DFT results

Task: estimate the PBEsol result for a neutral P vacancy (site 3 of 8) in In3GaP4 (space group R3m) (48-atom cell).
Answer: maximum atom-resolved spin moment 0.077 μB

Task: estimate the EV93 result for a (100)-oriented Nd2Fe2O3Se2 surface (space group I4/mmm) (3.9 Å thick film).
Answer: density of electronic states g(E) within roughly 0.2 eV on either side of the Fermi level 0.290 states/eV per atom, spin polarization near E_F 22.18 % and maximum atom-resolved spin moment 3.308 μB

Q: What does EAM (force field) give for Pt7Ag4 (space group C2/m) (remark: without LO-TO splitting)?
A: The maximum zone-center phonon frequency (no LO-TO splitting) is 200 1/cm.

Task: estimate the r2SCAN result for Nb5SiAs2 (space group C2/c).
Answer: cell parameter a 11.31 Å, unit-cell parameter b 10.08 Å and unit-cell edge length c 5.123 Å

Q: What does HSE06 give for Cs2MgCdSbAs (space group I212121) (remark: doubtful: it includes the strain energy of another functional's geometry)?
A: The mixing enthalpy with respect to P-4m2 Cs2MgCdAs2 and P-4m2 Cs2MgCdSb2 is 9.562 meV per atom.

Task: estimate the r2SCAN result for Sr2CuAu3Sn4 (space group P1).
Answer: crystallographic density D_x 8.766 g/cc, ⟨d_NN⟩ 2.820 Å, cell parameter a 6.131 Å, unit-cell parameter b 6.619 Å, unit-cell edge length c 6.802 Å and average distance d_avg from Cu to the 6 nearest atoms 2.704 Å

Task: estimate the r2SCAN result for Zr2Nb2CN3 (space group R3m).
Answer: cell parameter a 3.200 Å, unit-cell edge length c 31.28 Å, crystallographic density D_x 7.583 g/cc, ⟨d_NN⟩ 2.238 Å and minimum atomic pair distance r_min 2.214 Å

Task: estimate the WC result for Co2Os2Ga (space group Cm) (remark: doubtful: it includes the strain energy of another functional's geometry).
Answer: formation energy 0.1 eV/atom

Q: What does r²SCAN+rVV10 give for a Mn_{Co} center (next to 4 B, 2 Co and 9 Ni) in FeCo4Ni3B4 (space group Amm2) (site fraction 1/12) (remark: doubtful: it includes the strain energy of another functional's geometry)?
A: The ΔE_sub is -0.4 eV.

Q: What does r2SCAN give for an Au_{Ag} center (13-fold site) in BaMg2Ag4Zn (space group R-3m) (site fraction 1/16)?
A: The density of electronic states g(E) within roughly 0.4 eV on either side of the Fermi level is 0.407 states/eV per atom.

Q: What does r2SCAN give for a neutral Pt vacancy in BaPt4In (space group F-43m) (24-atom cell, from the pure elements)?
A: The formation enthalpy is 1.4 eV.

Experimentally, ThPt2B2C (I4/mmm) has a band gap of 0 eV (a metal, no gap).
Task: estimate the PBEsol result for ThPt2B2C (space group I4/mmm).
Answer: calculated VBM–CBM gap 0.0 eV

Q: What does BEEF-vdW give for Hf4SSe3Te4 (space group Pm)?
A: The calculated gap between the highest occupied and lowest unoccupied levels is 0.000 eV.

Q: What does HISS give for Hf4ZrSe6Te4 (space group P3m1) (remark: doubtful: the average over energy may be far from the value at the Fermi level itself, and can even change the other way)?
A: The density of electronic states g(E) within roughly 0.4 eV on either side of the Fermi level is 0.057 states/eV per atom.

Task: estimate the vdW-DF-C09 result for a V_{H}^0 center (site 1 of 2) in CaP2O4H4 (space group C2/c) (66 atoms/cell).
Answer: calculated largest spacing between adjacent energy levels near the Fermi level 2.712 eV and calculated gap between the highest occupied and lowest unoccupied levels 1.264 eV

Task: estimate the HISS result for a Cr_{V} center in CaV2O6 (space group C2/m) (16.7% Cr-doped) (remark: doubtful).
Answer: calculated largest spacing between adjacent energy levels near the Fermi level 4.188 eV

Q: What does r2SCAN give for P substituting for S (6-fold site) in RbKAu2S2 (space group Amm2) (1 in 8)?
A: The ΔE_sub is 1.6 eV.

Task: estimate the HSE06 result for Li2GeO3 (space group Imm2).
Answer: hole effective mass (harmonic mean over directions) 2.115 m_e

Q: What does r2SCAN give for a (110)-oriented Rh2NiGe surface (space group Fm-3m) (4.2 Å thick film)?
A: The work function φ is 4.7 eV.

Task: estimate the LDA result for a Ga_{Al} center in Y3ZnAl2 (space group P4/mmm) (site fraction 1/8).
Answer: density of electronic states g(E) within roughly 0.4 eV on either side of the Fermi level 0.627 states/eV per atom

Task: estimate the PET-OMat-S (machine-learned potential) result for Rb2NiH4 (space group I4/mmm).
Answer: formation energy -0.2 eV/atom

Q: What does PBEsol give for a neutral Ni vacancy in YNiAl4 (space group P21/m) (24-atom cell, from the pure elements)?
A: The formation enthalpy is 2.0 eV.

Q: What does r²SCAN+SOC give for an In_{Zn} center in Rh3Zn (space group I4/mmm) (site fraction 1/8) (remark: doubtful: it includes the strain energy of another functional's geometry)?
A: The ΔE_sub is 0.1 eV.

Q: What does HSE06 give for Zn2CdS2Se (space group Cmc21)?
A: The calculated VBM–CBM gap is 2.6 eV.